We ran HSE12s on tetragonal Ir1 Nb2 Pt5 (space group I4/mmm) (remark: without LO-TO splitting) and found that its maximum zone-center phonon frequency (no LO-TO splitting) is 179 cm⁻¹. We ran DFT (r2SCAN) on tetragonal Br2 Cl4 Rb2 Ti1 (space group I4/mmm) (+2.4% (001) biaxial strain) (remark: without LO-TO splitting) and found that its maximum zone-center phonon frequency (no LO-TO splitting) is 326 cm⁻¹. We ran PBEsol+DMFT on tetragonal Ge2 Ti2 V1 Zr1 (space group P-4m2) and found that its theoretical E_g is 0.00 eV. When YBiO4 (space group C2/c) is calculated with DFT-PBEsol, the polycrystalline transverse sound velocity is 2.770 km/s and the θ_D from the mean sound velocity is 391.9 K. We ran LAK on cubic Cu3 Li1 (space group Pm-3m) and found that its atomic volume is 12.3 Å^3/atom. We ran hybrid DFT (HSE06) on orthorhombic Cr2 Mg1 O5 (space group Cmcm) and found that its N(E) within ~0.4 eV of E_F is 0.121 states/eV per atom, its spin polarization P close to the Fermi level is 100 % and its max. atomic spin moment m_s is 1.792 Bohr magnetons. We ran DFT-PBEsol on orthorhombic Cs3 O2 S2 Ta1 (space group Imm2) (at 0.5 gigapascals) and found that its minimum optical phonon frequency ω_min at the Γ point (imaginary modes negative) is -48.48 cm⁻¹, its average high-frequency dielectric constant is 3.210 and its long-wavelength index of refraction (isotropic average) is 1.792. We ran DFT-PBEsol on K3LuBrCl5 (space group P1) and found that its atomic volume is 31.9 Å^3/atom. We ran mBEEF on tetragonal Co1 Pd1 Sn4 (space group P4/mmm) and found that its N(E) within ~0.2 eV of E_F is 0.377 states/eV per atom. We ran r2SCAN+D3(BJ) on hexagonal Al1 S1 (space group P63/mmc) (at 3 gigapascals) and found that its minimum optical phonon frequency ω_min at the Γ point (imaginary modes negative) is 43.85 cm⁻¹. We ran r2SCAN+rVV10 on cubic As1 Ba2 O6 Sb1 (space group Fm-3m) and found that its electron effective mass is 0.26 m_0. When orthorhombic B4 In1 N5 (space group Imm2) is calculated with DFT (r2SCAN), the D_calc is 5.141 g/cm^3, the mean nearest-neighbour distance is 1.625 Å, the unit-cell parameter a is 2.707 Å, the lattice constant b is 14.04 Å, the c-axis lattice parameter is 3.875 Å and the average of the 4 shortest interatomic distances from the B site is 1.619 Å. We ran vdW-DF3-opt1 on orthorhombic As1 Au1 Cs2 (space group Cmcm) and found that its theoretical E_g is 0.83 eV. When rhombohedral F6 Pb1 Pd1 (space group R-3) is calculated with MS2, the direction-averaged hole mass m_h (harmonic mean) is 3.023 m_0. When orthorhombic Au5 Mn1 (space group Cmmm) is calculated with r2SCAN+rVV10, the magnetic moment is 0.76 μB/atom. When In2O2ClBr (space group Pmm2) is calculated with DD-RSH-CAM, the theoretical E_g is 4.65 eV. We ran HSEsol on orthorhombic Ga1 In1 Sc2 Sr2 (space group Imma) and found that its Γ-point frequency of the computational cell's topmost phonon branch is 247.2 cm⁻¹ and its ΔH_mix relative to SrScIn (P4/nmm) and SrScGa (P4/nmm) is 5.415 meV/atom. We ran AM05 on orthorhombic As3 Ga2 In1 (space group C2221) (remark: doubtful: it includes the strain energy of another functional's geometry) and found that its formation energy from the elements is -0.29 eV/atom. We ran SevenNet-l3i5 (machine-learned potential) on orthorhombic Ag1 In1 Ti5 Zr1 (space group Pmm2) and found that its atomic volume is 18.4 Å^3/atom. When trigonal C2 Na1 Pd1 Rb1 (space group P3m1) is calculated with hybrid DFT (HSE06), the theoretical E_g is 2.05 eV. When In3Al3P2Sb4 (space group P3m1) is calculated with hybrid DFT (HSE06), the minimum optical phonon frequency ω_min at the Γ point (imaginary modes negative) is 29.45 cm⁻¹. When cubic ordered Mg0.25Hg0.75Se (space group Pm-3m) is calculated with DFT-PBEsol, the bulk elastic modulus is 71 GPa. When NaSr2InI5Br (space group P1) is calculated with DFT (r2SCAN), the static dielectric constant ε_0 is 8.6. We ran DFT-PBEsol on ZnCd3Te3Se (space group R3m) and found that its bulk elastic modulus is 46 GPa. We ran DFT (r2SCAN) on AlBN2 (space group Pmc21) (at 6 GPa) (remark: without LO-TO splitting) and found that its maximum zone-center phonon frequency (no LO-TO splitting) is 1035 cm⁻¹. When orthorhombic Ge1 O2 (space group Pna21) is calculated with DFT-PBEsol (remark: without LO-TO splitting), the maximum zone-center phonon frequency (no LO-TO splitting) is 910 cm⁻¹. Experimentally, Ge1 O2 (rutile-type, P42/mnm) has a highest zone-centre phonon of 873 cm⁻¹ (300 K, micro-Raman spectroscopy). When tetragonal Nb2 S1 (space group P4/nmm) is calculated with r2SCAN+D3(BJ), the atomic volume is 16.9 Å^3/atom. When rhombohedral Al1 Bi1 Se3 (space group R3m) is calculated with HSE06+D3 (remark: without LO-TO splitting), the maximum zone-center phonon frequency (no LO-TO splitting) is 329 cm⁻¹. When Zr3S4Se2 (space group P3m1) is calculated with PBEsol+SOC, the theoretical minimum direct band gap is 0.880 eV. We ran DFT-PBEsol on NbFeCoSi (space group F-43m) and found that its minimum optical phonon frequency ω_min at the Γ point (imaginary modes negative) is 210.2 cm⁻¹. When hexagonal Al1 Cu6 Ge1 (space group P-6m2) is calculated with SevenNet-0 (machine-learned potential), the c44 is 21.40 GPa, the ν (Hill average) is 0.403, the longitudinal wave velocity of the polycrystalline aggregate is 4.347 km/s, the polycrystalline transverse sound velocity is 1.755 km/s and the θ_D from the mean sound velocity is 253.9 K. We ran PET-OMAD-S+D3(BJ) (machine-learned potential) on Al2P2SeS5 (space group Cm) and found that its G_H is 13.16 GPa, its Young's modulus E in the Hill approximation is 34.18 GPa, its Γ-point frequency of the computational cell's topmost phonon branch is 493.8 cm⁻¹, its ΔH_mix relative to AlPSe3 (C2/m) and AlPS3 (C2/m) is 15.89 meV/atom and its ν (Hill average) is 0.298.